Compound	Symmetry	Functional	Remark	Incompressibility [GPa]	experiment
cubic Cl6KPtRb	F-43m	DFT-PBEsol	-	15	-
Sn2Pb6Se5TeS2	Pm	PET-OMat-S (machine-learned potential)	-	31	-
orthorhombic NbO4W	Cmmm	PET-OMAD-S (machine-learned potential)	-	263	-
LaCu2InO4	C2/m	SevenNet-l3i5 (machine-learned potential)	-	103	-
orthorhombic HfN5NbZr3	Imm2	MACE-MPA-0 (machine-learned potential)	-	265	-
orthorhombic ordered Sn0.5Ge0.25Si0.25	Pmm2	PBE+D3(BJ)	-	48	-
trigonal Al2Ga9InN12	P31m	GFN1-xTB (tight binding)	-	92	-
HgTe	F-43m	PBE+D4	-	40	bulk modulus = 42.2 GPa (quoted from Landolt-Börnstein)
monoclinic Hf2O8TiV	Cm	SevenNet-0 (machine-learned potential)	-	153	-
orthorhombic ordered In0.5Al0.5P0.75Sb0.25	Amm2	DFT-PBEsol	-	67	-
TaNbC	P3m1	DFT-PBEsol	-	256	-
tetragonal CoFe2Pd	P4/mmm	SevenNet-l3i5 (machine-learned potential)	doubtful: it relaxed to a cell whose proportions differ from the given one's by over 8%	148	-
orthorhombic O4Sn3Zn	Amm2	MACE-MPA-0+D3(BJ) (machine-learned potential)	-	39	-
Pd2GeSi	Pmn21	PET-OMat-S (machine-learned potential)	-	134	-
rhombohedral ordered LiTa0.5Nb0.5O3	R3	AM05	-	112	-
Mg3Zn4S3Se4	Imm2	PET-OMAD-S (machine-learned potential)	-	59	-
monoclinic Se5Te	C2	rVV10	-	26	-
Ni2RhTe4	C2/m	MACE-MPA-0 (machine-learned potential)	-	81	-
trigonal FeMnNi	P3m1	DFT-PBEsol	-	280	-
cubic perovskite barium stannate	-	DFT-PBEsol	-	152	bulk modulus = 178 GPa (cubic perovskite, powder, high-pressure x-ray diffraction)
rock salt hafnium nitride	Fm-3m	DFT-PBEsol	-	286	bulk modulus = 306 GPa (rock salt, from single-crystal elastic constants)
orthorhombic LaTh3Zn2	Fmm2	PET-MAD-S 1.6 (machine-learned potential)	-	56	-
InGa4As5	I-4	PET-MAD-S 1.6+D3(BJ) (machine-learned potential)	-	63	-
hexagonal ordered In0.5Ga0.5S	P6_3mc	DFT (LDA)	-	37	-